Computed values

| crystal | symmetry | system | functional | remark | result | observed |
|---|---|---|---|---|---|---|
| LaYO3 | P3m1, No. 156 | neutral vacancy on the O sublattice (VO) (12-fold site), 30-atom supercell, referenced to the pure elements | PBEsol | - | defect formation energy 6.4 eV | - |
| Ga3P2As | Imm2, No. 44 | (010) surface plane, thickness t = 11.7 Å | PET-MAD-S 1.6+D3(BJ) (machine-learned potential) | - | surface energy 1.0 J/m2 | - |
| wurtzite ZnO | P6_3mc, No. 186 | - | MACE-MPA-0+D3(BJ) (machine-learned potential) | - | energy of formation -1.6 eV/atom | formation enthalpy -83.17 kcal/mol (wurtzite) |
| Sn2SiGe7 | Cm | - | PBEsol | - | density of states within about 0.4 eV of the Fermi level 0.062 states/eV per atom | - |
| Ga3AlAs2P2 | Cm, No. 8 | (010) surface plane, thickness t = 7.9 Å | r2SCAN+D3(BJ)-ATM | - | electron affinity 4.1 eV | - |
| NaMgBO3 | C2/c, No. 15 | Ge substituting for B (GeB), 16.7% Ge-doped | PBE | - | net spin moment of the cell 1 μB; largest spin moment on one atom 0.309 μB | - |
| InGaBiI | P6_3mc, No. 186 | (10-10) surface plane, thickness t = 4.4 Å | PBE | - | mean distance to the nearest neighbour 2.866 Å; distance between the film's outermost nuclei 3.414 Å; shortest distance between two atoms 2.816 Å | - |
| TaWS2Se2 | P3m1, No. 156 | - | r2SCAN+D3(BJ) | - | lattice constant a 3.310 Å; lattice constant c 12.65 Å | - |
| MoSSe | P-6m2, No. 187 | Nb substituting for Mo (NbMo) (next to 6 S), 1/8 substitution | PBE+D3(BJ) | - | substitution energy -0.8 eV | - |
| TaMoSe4 | Cm, No. 8 | nanosheet, thickness 1 layer | r2SCAN+rVV10 | - | density of states within about 0.2 eV of the Fermi level 0.516 states/eV per atom | - |
| Bi2Sb4Se3Te6 | C2/m, No. 12 | nanosheet, 2L | PBE+D3(BJ) | - | calculated band gap 0.4 eV | - |
| InScCdO4 | R3m | N substituting for O (next to 3 Sc), 1 in 16 | PBEsol | - | lattice constant a 3.471 Å; lattice constant c 27.60 Å; mean distance from the doped site to its 3 nearest neighbours 2.048 Å; change in volume per atom 0.702 % | - |
| TaSSe | P6_3mc, No. 186 | nanosheet, thickness 1 layer | PBE+D3(BJ) | - | cleavage energy 0.5 J/m2 | - |
| LuBa2Cu3O6 | P4/mmm, No. 123 | - | r2SCAN | - | lattice constant a 3.823 Å; lattice constant c 11.93 Å | a = 3.84, c = 11.841 Å (diffraction) |
| In | Fm-3m | - | PBE | - | density of states within about 0.4 eV of the Fermi level 0.444 states/eV per atom | - |
| FeRu3Zn2Ge2 | I4mm | - | LDA | doubtful: it includes the strain energy of another functional's geometry | energy of mixing from Ru2ZnGe and Fe2ZnGe in the P4/mmm structure 14.32 meV/atom | - |